C15 TaV2; PBEsol, Reuss's bound at 300 K, on the crystal relaxed again in that; bulk elastic modulus: 206 GPa [experimental value: bulk modulus 200 GPa (C15, at low temperatures)]
ZnCr2O4 [Fd-3m]; rev-vdW-DF2; formation energy per atom: -2.01 eV/atom [experimental value: formation enthalpy -1548.1 kJ/mol, or -2.2921 eV/atom (298 K)]
triclinic CuWO4; r²SCAN+rVV10; G (polycrystalline average): 61.1 GPa; aggregate Young's modulus: 159 GPa; Poisson's ratio (polycrystalline average): 0.301; stiffness matrix element C11: 206 GPa; stiffness matrix element C12: 118 GPa; stiffness matrix element C13: 116 GPa
SmAlO3 [Pnma]; r²SCAN+D4; lattice parameter along the a axis: 5.276 Å; unit-cell edge length b: 7.451 Å; lattice constant c: 5.274 Å [experimental value: a = 5.29, b = 7.474, c = 5.291 Å (diffraction, on the paper's own axes)]